Simulation summary

crystal	space group	case	functional	remark	maximum zone-center phonon frequency (no LO-TO splitting) [1/cm]	experimental value
Li2CuI3	P-3m1, no. 164	-	GGA-PBEsol	without LO-TO splitting	317	-
L12 PtCu3	-	-	GGA-PBEsol	without LO-TO splitting	243	-
ordered Mg0.5Hg0.5Se0.75Te0.25	P3m1, no. 156	-	PET-MAD-S 1.6 (machine-learned potential)	without LO-TO splitting	309	-
ordered LiGa0.5Al0.5O2	C2/m, no. 12	-	SevenNet-l3i5 (machine-learned potential)	without LO-TO splitting	602	-
β-platinum dioxide	Pnnm, no. 58	biaxially strained by +2.4% in the (001) plane	PET-OMat-S (machine-learned potential)	without LO-TO splitting	632	unstrained PtO2 (α, P-3m1): highest zone-centre phonon = 560 cm⁻¹ (Eg, highest of Raman-active modes only, Raman scattering)
antimony trisulfide (Sb2S3)	Pnma, no. 62	-	PBE+D3(BJ)	without LO-TO splitting	328	-
tungsten trioxide (WO3)	Pm-3m, no. 221	+1.6% uniaxial deformation along [001]	LAK	without LO-TO splitting	585	-
ScLuAl2O6	I-42m	-	GGA-PBEsol	without LO-TO splitting	838	-
ordered InGa0.5Al0.5O3	R3, no. 146	-	GGA-PBEsol	without LO-TO splitting	650	-
tungsten disilicide (WSi2)	P4/mmm, no. 123	-	RPBE	without LO-TO splitting	481	WSi2 (I4/mmm): highest zone-centre phonon = 450 cm⁻¹ (film, Raman scattering)
ordered Mg0.5Cd0.5Se	R3m, no. 160	lattice parameters set to MgZnSe2 values	RPBE	without LO-TO splitting	304	-
BaCdF4	R-3m	-	SevenNet-0 (machine-learned potential)	without LO-TO splitting	323	-
wurtzite cadmium selenide	-	+1.5% shear, axes [11-20] and [1-100]	PET-OMat-S (machine-learned potential)	without LO-TO splitting	174	-
Si3Ge2Sn	P3m1, no. 156	+3.6% biaxial strain in (0001), no Poisson relaxation	DFT-LDA	without LO-TO splitting	404	-
PbSn	R-3m, no. 166	biaxially strained by +3% in the (10-10) plane	MACE-MPA-0 (machine-learned potential)	without LO-TO splitting	65	-
rutile germanium dioxide	P42/mnm, no. 136	-	r2SCAN meta-GGA	without LO-TO splitting	853	highest zone-centre phonon = 870 cm⁻¹ (rutile, single crystal, B2g, Raman)